r²SCAN+rVV10 run on rhombohedral graphite (C) finished: volume = 8.7 Å³/atom [measured: volume 8.74 Å³/atom (diffraction)]
vdW-DF run on Rb2PoI6 (I4/m) finished: calculated band gap = 1.63 eV
r²SCAN run on Ta2Li (P2_1/m), at 20 GPa finished: volume = 14.8 Å³/atom
HSE run on KIF2 (P6_3/mmc), +1.5% biaxial strain in the (10-10) plane finished: lattice constant c = 12.80 Å, density = 3.118 g/cm³, mean distance to the nearest neighbour = 2.269 Å, shortest distance from K to its first shell of neighbours = 2.758 Å, longest distance from K to its first shell of neighbours = 2.792 Å, strain normal to the (10-10) plane = -1.353 %
PBEsol+D3 run on SiSSe (Ima2) (remark: doubtful: it relaxed to a cell whose proportions differ from the given one's by over 8%) finished: calculated band gap = 1.84 eV
PET-OMAD-S (machine-learned potential) run on MgHg2Se3 (Cmc2_1) finished: lowest optical phonon at the zone centre (negative if imaginary) = 18.86 cm⁻¹, mean lattice thermal conductivity at 300 K = 0.349 W/(m K), mean lattice thermal conductivity at 300 K with a single isotope of each element = 0.350 W/(m K)
GGA-PBEsol run on Ag2HgSnSe2Te2 (Fmm2) finished: elastic Debye temperature = 152.7 K
HSE run on ordered Mg0.75Hg0.25Te (P-43m) finished: volume = 34.1 Å³/atom